Calculated properties

SevenNet-0 (machine-learned potential) gives HfSSc in P4/nmm, No. 129 a lowest optical phonon at the zone centre (negative if imaginary) of 58.87 cm⁻¹.
r2SCAN predicts that Mg2S3SeZn2 in P3m1, No. 156 (+2% strain along the [11-20] axis, no transverse cell relaxation) has a mean distance to the nearest neighbour of 2.391 Å, a shortest distance from Zn to its first shell of neighbours of 2.345 Å and a longest distance from Zn to its first shell of neighbours of 2.468 Å.
r2SCAN predicts that BiRbSTe in R3m, No. 160 (remark: doubtful) has a hole mass (harmonic mean over directions) of 0.922 m_e.
PBEsol gives In3AlAs2Sb2 in P3m1 (at 2 GPa) a volume of 28.8 Å³ per atom.
SevenNet-0+D3(BJ) (machine-learned potential) gives Au2Al2Se3Te in C2 (remark: doubtful: it relaxed to a cell whose proportions differ from the given one's by over 8%) a volume of 24.0 Å³ per atom.
r2SCAN+D4 gives zinc peroxide in Pa-3, No. 205 (under biaxial strain of +1% in the (110) plane) an energy relative to the unstrained cell of 1.645 meV/atom and a mean in-plane stress, positive in tension of 2.737 GPa.
PBEsol gives AsO6SbSr in P312, No. 149 (fixed BaSbAsO6 cell) a calculated band gap of 2.91 eV.
r2SCAN+rVV10 gives CaP2Ru2 in I4/mmm, No. 139 (remark: doubtful: it includes the strain energy of another functional's geometry) a formation energy of -1.03 eV per atom.
PET-MAD-S 1.6+D3(BJ) (machine-learned potential) predicts that Al2GeO5 in Cmcm, No. 63 has a volume of 9.8 Å³ per atom.
LDA predicts that O2STi2 in C2, No. 5 has a calculated band gap of 0.00 eV.
r2SCAN predicts that CsLaO2 in P63/mmc, No. 194 has a formation energy of -2.81 eV per atom.
optB88-vdW gives KLaTe2 in R-3m a bulk modulus of 27 GPa.
PBEsol predicts that BaBiClO2 in I4mm, No. 107 has a static dielectric constant of 17.7.
r2SCAN gives scheelite-type BaMoO4 in I41/a (remark: without LO-TO splitting) a highest zone-center phonon frequency of 908 cm⁻¹. When BaMoO4 (I41/a) is measured, the highest zone-centre phonon is 892 cm⁻¹ (spontaneous Raman).
r2SCAN predicts that MgRhZn in Amm2, No. 38 (under biaxial strain of +2% in the (100) plane) has a calculated band gap of 0.00 eV.
PBEsol gives BrCs2F5KMo in I4mm, No. 107 (under biaxial strain of -1.5% in the (001) plane) (remark: without LO-TO splitting) a highest zone-center phonon frequency of 481 cm⁻¹.